LDA run on CdMnTe₂ [Cm], +2% biaxial strain in the (001) plane finished: maximum atom-resolved spin moment = 4.666 μB
r²SCAN run on Co₂Ru₄Ni₆Cu₃ [C2/m], -1.5% uniaxial strain along [010] finished: mean density of states in a window of roughly ±0.4 eV centred on E_F = 0.931 states/eV per atom, spin polarisation near the Fermi level = -29.65 %, maximum atom-resolved spin moment = 1.672 μB
GGA-PBEsol run on lanthanum cobalt oxide (LaCoO₃) [P4/mbm] finished: calculated band-gap energy = 0.0 eV [measured: LaCoO3 (rhombohedral distorted perovskite, R-3c): band gap 0.6 eV]
GGA-PBEsol run on ZrIr7 [Fm-3m], +2% uniaxial strain along [110], other dimensions held finished: mean density of states in a window of roughly ±0.2 eV centred on E_F = 0.759 states/eV per atom, strain energy per atom = 10.80 meV per atom, uniaxial tensile stress (negative in compression) = 11.54 GPa
MEAM (force field) run on Mn₃FeCo₂Ni₆ [Pmm2], +1% biaxial strain in the (001) plane finished: V/N = 12 Å³/atom
optB86b-vdW run on BaMn2Al2 [I4/mmm] finished: magnetic moment = 0.0 μB per atom
GGA-PBEsol run on YRhH₆ [R-3m] finished: enthalpy of formation = -0.5 eV/atom
GGA-PBEsol run on CuAgCdSnSe2Te2 [P1] (remark: doubtful: the gap is so narrow that the bands may be crossed or inverted) finished: calculated band-gap energy = 0.0 eV
GGA-PBEsol run on Ti₈Fe₃Ag [P4/mmm] finished: elastic stiffness constant C33 = 215.9 GPa, elastic stiffness constant C44 = 65.98 GPa, Poisson's ratio from the Hill-averaged bulk and shear moduli = 0.306, speed of sound (longitudinal, polycrystalline) = 6.174 km s⁻¹, S-wave velocity of the polycrystalline material = 3.263 km s⁻¹, Debye temperature from elastic wave velocities = 446.3 K
r²SCAN run on Cs₆H₄ClF [C2/m] (remark: doubtful) finished: hole effective mass m_h* harmonically averaged over directions = 1.779 m0
MS2 run on lead iron tantalate (Pb₂FeTaO₆) [Pmm2] (remark: not the ground state; doubtful: it includes the strain energy of another functional's geometry) finished: enthalpy of formation = -1.8 eV/atom
GLLB-SC run on scheelite-type zirconium orthosilicate, at 4 GPa finished: calculated E_g^dir = 7.624 eV